Calculated properties

GW (G0W0 from PBE) predicts that HgAs₂O₆ (#162) (+2.25% equibiaxial strain in (0001)) has a theoretical E_g of 1.71 eV.
hybrid DFT (HSE06) gives TiSn₃S₃Se₅ (#156) (+1% equibiaxial strain in (0001)) a theoretical E_g of 0.88 eV.
GW (G0W0 from PBE) predicts that LaYO₃ (lanthanum yttrium oxide) (#156) (-3.6% (112̄0) biaxial strain, out-of-plane dimension fixed) has a theoretical E_g of 5.54 eV.
hybrid DFT (HSE06) gives NaScSe₂ (sodium scandium selenide) (#166) a theoretical E_g of 2.15 eV.
r2SCAN+rVV10+SOC predicts that Ge₂SbInSe₅ (#156) has a theoretical E_g of 0.00 eV.
PBE0@PBE predicts that Ca₂CdSnCl₈ (calcium cadmium tin chloride) (#99) (at 1.5 GPa) has a theoretical E_g of 3.56 eV.
RPBE gives RuGe (ruthenium germanide) (#221) (at the lattice parameters of RuSi) a theoretical E_g of 0.00 eV. Experimentally, unstrained RuGe (B20 cubic, P213) has a band gap of 0.15 eV (ceramic, electrical resistivity).
hybrid DFT (HSE06) predicts that PdHfO₃ (palladium hafnium oxide) (#148) has a theoretical E_g of 0.00 eV.
HSE06@PBE gives Mo₂Se₃Te (#156) (+1.2% equibiaxial strain in (0001)) a theoretical E_g of 0.98 eV. As measured, Mo2Se3Te (alloy, P63/mmc) has an optical gap of 1.42 eV (1 layer, photoluminescence peak).
PBE0 gives MoSSe (#187) (+2% equibiaxial strain in (0001)) a theoretical E_g of 1.34 eV. Experiment gives MoSSe (P3m1) a band gap of 1.96 eV (film, 1 layer, 13 K, scanning tunnelling spectroscopy).
HSE06@PBE predicts that HgZnS₂ (mercury zinc sulfide) (#160) (+3% equibiaxial strain in (0001)) has a theoretical E_g of 1.23 eV.
hybrid DFT (HSE06) gives Cd₄SSe₃ (#8) a theoretical E_g of 1.74 eV.
HSE06@PBE gives CdZnTe₂ (cadmium zinc telluride) (#186) a theoretical E_g of 1.38 eV.
DFT-PBE gives HgZnSeTe (#160) (uniaxial [0001] strain of -3%) a theoretical E_g of 0.00 eV.
HSE06@PBE gives BaInAs (P3m1) a theoretical E_g of 0.93 eV.
PBE0@PBE gives In3GaSe4 (P3m1) (-1% uniaxial strain along [1-100]) a theoretical E_g of 1.70 eV.
GW (G0W0 from PBE) predicts that In₄S₅Se (#5) (remark: doubtful: the step to a band edge, which was taken from another method's bands, may not hold here) has a theoretical E_g of 0.43 eV.
DFT (r2SCAN) predicts that Ba2ScTaO6 (P4/mmm) has a theoretical E_g of 1.46 eV. Experiment gives Ba2ScTaO6 (Fm-3m) a band gap of 4.66 eV (powder, diffuse reflectance).
PBE0@PBE gives high quartz (silica) (+4.5% equibiaxial strain in (0001)) a theoretical E_g of 7.88 eV. As measured, unstrained SiO2 (quartz, P3121) has a band gap of 9.0 eV (approximate).
DFT-PBE predicts that Sr₂HfPbO₆ (strontium hafnium lead oxide) (#225) has a theoretical E_g of 2.35 eV.
DFT-PBEsol gives Sr₄SbNbO₈ (#12) a theoretical E_g of 0.00 eV.
HSE06@PBE gives Ruddlesden–Popper Li₂SrNb₂O₇ (#63) (+0.75% equibiaxial strain in (001)) a theoretical E_g of 3.70 eV.
DFT-PBEsol gives intermetallic NiPd (#166) a theoretical E_g of 0.00 eV.
GW (G0W0 from PBE) gives YGa2BN4 (P3m1) a theoretical E_g of 2.51 eV.